DFT results

lithium iron phosphate in Cmcm, no. 63 / r²SCAN+U / frequency-pressure slope of the highest phonon mode: 4.9 cm-1/GPa / mode gamma of the highest-energy phonon: 0.52 / lowest mode Grüneisen constant from 50 cm-1 upwards: -0.5 / bulk modulus of elasticity: 117 GPa; vs experiment: LiFePO4 (olivine, Pnma): bulk modulus = 91.5 GPa (powder, equation of state)
YFe3 in P63/mmc, no. 194 / r2SCAN meta-GGA / frequency-pressure slope of the highest phonon mode: 4.5 cm-1/GPa / mode gamma of the highest-energy phonon: 1.66 / lowest mode Grüneisen constant from 50 cm-1 upwards: 0.53 / bulk modulus of elasticity: 106 GPa
Ni2Ga3 in P-3m1, no. 164 / r2SCAN meta-GGA / frequency-pressure slope of the highest phonon mode: 3.6 cm-1/GPa / mode gamma of the highest-energy phonon: 1.90 / lowest mode Grüneisen constant from 50 cm-1 upwards: 1.2 / bulk modulus of elasticity: 143 GPa
ω-zirconium / r2SCAN meta-GGA / frequency-pressure slope of the highest phonon mode: 1.7 cm-1/GPa / mode gamma of the highest-energy phonon: 1.10 / lowest mode Grüneisen constant from 50 cm-1 upwards: -0.2 / bulk modulus of elasticity: 97 GPa; vs experiment: bulk modulus = 104 GPa (ultrasonic interferometry at 6.9-10.9 GPa)
CaAu2F12 in P-4m2, no. 115 / r²SCAN+rVV10 / frequency-pressure slope of the highest phonon mode: 7.3 cm-1/GPa / mode gamma of the highest-energy phonon: 0.20 / lowest mode Grüneisen constant from 50 cm-1 upwards: -0.7 / bulk modulus of elasticity: 18 GPa
body-centered tetragonal niobium dioxide in I41/a, no. 88 / r2SCAN meta-GGA / frequency-pressure slope of the highest phonon mode: 4.2 cm-1/GPa / mode gamma of the highest-energy phonon: 1.28 / lowest mode Grüneisen constant from 50 cm-1 upwards: -7.3 / bulk modulus of elasticity: 237 GPa; vs experiment: bulk modulus = 230 GPa (distorted rutile (alpha), powder, equation of state from x-ray diffraction)
CdIn4Sb4Se in R3m, no. 160 / r²SCAN+rVV10 / frequency-pressure slope of the highest phonon mode: 5.4 cm-1/GPa / mode gamma of the highest-energy phonon: 1.21 / lowest mode Grüneisen constant from 50 cm-1 upwards: 0.8 / bulk modulus of elasticity: 46 GPa
Mn2GaAl in Pmmm, no. 47 / r2SCAN meta-GGA / frequency-pressure slope of the highest phonon mode: 5.8 cm-1/GPa / mode gamma of the highest-energy phonon: 1.90 / lowest mode Grüneisen constant from 50 cm-1 upwards: 1.53 / bulk modulus of elasticity: 100 GPa
TiW in Amm2 / r2SCAN meta-GGA / frequency-pressure slope of the highest phonon mode: 1.6 cm-1/GPa / mode gamma of the highest-energy phonon: 1.15 / lowest mode Grüneisen constant from 50 cm-1 upwards: 0.64 / bulk modulus of elasticity: 205 GPa
Sc6IrO12 in R-3, no. 148 / r2SCAN meta-GGA / frequency-pressure slope of the highest phonon mode: 4.7 cm-1/GPa / mode gamma of the highest-energy phonon: 1.10 / lowest mode Grüneisen constant from 50 cm-1 upwards: 0.78 / bulk modulus of elasticity: 178 GPa
CdI2-type MgI2 in P-3m1 / r²SCAN+rVV10 / frequency-pressure slope of the highest phonon mode: 5.9 cm-1/GPa / mode gamma of the highest-energy phonon: 0.37 / lowest mode Grüneisen constant from 50 cm-1 upwards: 0.37 / bulk modulus of elasticity: 16 GPa
Y2CuO4 in Cmce, no. 64 / r2SCAN meta-GGA / frequency-pressure slope of the highest phonon mode: 3.8 cm-1/GPa / mode gamma of the highest-energy phonon: 0.85 / lowest mode Grüneisen constant from 50 cm-1 upwards: -2.33 / bulk modulus of elasticity: 142 GPa
LaOS in Cmce, no. 64 / r2SCAN meta-GGA / frequency-pressure slope of the highest phonon mode: 4.7 cm-1/GPa / mode gamma of the highest-energy phonon: 0.86 / lowest mode Grüneisen constant from 50 cm-1 upwards: 0.56 / bulk modulus of elasticity: 93 GPa
beta-MnO2 in P42/mnm / r²SCAN+U / frequency-pressure slope of the highest phonon mode: 5.5 cm-1/GPa / mode gamma of the highest-energy phonon: 1.72 / lowest mode Grüneisen constant from 50 cm-1 upwards: -5.2 / bulk modulus of elasticity: 249 GPa; vs experiment: bulk modulus = 260 GPa (pyrolusite, isothermal)
ZnMoN2 in P63mc, no. 186 / r2SCAN meta-GGA / frequency-pressure slope of the highest phonon mode: 4.8 cm-1/GPa / mode gamma of the highest-energy phonon: 1.40 / lowest mode Grüneisen constant from 50 cm-1 upwards: -3.1 / bulk modulus of elasticity: 253 GPa
SrP2 in P21/c / r2SCAN meta-GGA / frequency-pressure slope of the highest phonon mode: 10.1 cm-1/GPa / mode gamma of the highest-energy phonon: 0.98 / lowest mode Grüneisen constant from 50 cm-1 upwards: -3.7 / bulk modulus of elasticity: 41 GPa
K4BaV2S8 in Ibam, no. 72 / r²SCAN+rVV10 / frequency-pressure slope of the highest phonon mode: 6.4 cm-1/GPa / mode gamma of the highest-energy phonon: 0.31 / lowest mode Grüneisen constant from 50 cm-1 upwards: 0.28 / bulk modulus of elasticity: 25 GPa
HfCoAs in Pnma / r2SCAN meta-GGA / frequency-pressure slope of the highest phonon mode: 2.9 cm-1/GPa / mode gamma of the highest-energy phonon: 1.93 / lowest mode Grüneisen constant from 50 cm-1 upwards: 1.6 / bulk modulus of elasticity: 194 GPa
Pt8In2As in P4/mmm, no. 123 / r2SCAN meta-GGA / frequency-pressure slope of the highest phonon mode: 3.0 cm-1/GPa / mode gamma of the highest-energy phonon: 2.80 / lowest mode Grüneisen constant from 50 cm-1 upwards: 2.4 / bulk modulus of elasticity: 213 GPa
ScZr6N8 in Fm-3m, no. 225 / r2SCAN meta-GGA / frequency-pressure slope of the highest phonon mode: 3.9 cm-1/GPa / mode gamma of the highest-energy phonon: 1.52 / lowest mode Grüneisen constant from 50 cm-1 upwards: 0.55 / bulk modulus of elasticity: 239 GPa
MnP-type molybdenum monoarsenide in Pnma, no. 62 / r2SCAN meta-GGA / frequency-pressure slope of the highest phonon mode: 2.4 cm-1/GPa / mode gamma of the highest-energy phonon: 1.46 / lowest mode Grüneisen constant from 50 cm-1 upwards: 0.95 / bulk modulus of elasticity: 175 GPa
SmRuAsO in P4/nmm, no. 129 / r2SCAN meta-GGA / frequency-pressure slope of the highest phonon mode: 3.9 cm-1/GPa / mode gamma of the highest-energy phonon: 0.87 / lowest mode Grüneisen constant from 50 cm-1 upwards: 0.6 / bulk modulus of elasticity: 107 GPa
A15 Mo3Ga / r2SCAN meta-GGA / frequency-pressure slope of the highest phonon mode: 3.3 cm-1/GPa / mode gamma of the highest-energy phonon: 2.92 / lowest mode Grüneisen constant from 50 cm-1 upwards: 1.4 / bulk modulus of elasticity: 242 GPa
CrVO4-type indium phosphate in Cmcm, no. 63 / r2SCAN meta-GGA / frequency-pressure slope of the highest phonon mode: 4.8 cm-1/GPa / mode gamma of the highest-energy phonon: 0.39 / lowest mode Grüneisen constant from 50 cm-1 upwards: -2.1 / bulk modulus of elasticity: 94 GPa; vs experiment: bulk modulus = 97 GPa (powder, synchrotron XRD in a diamond anvil cell)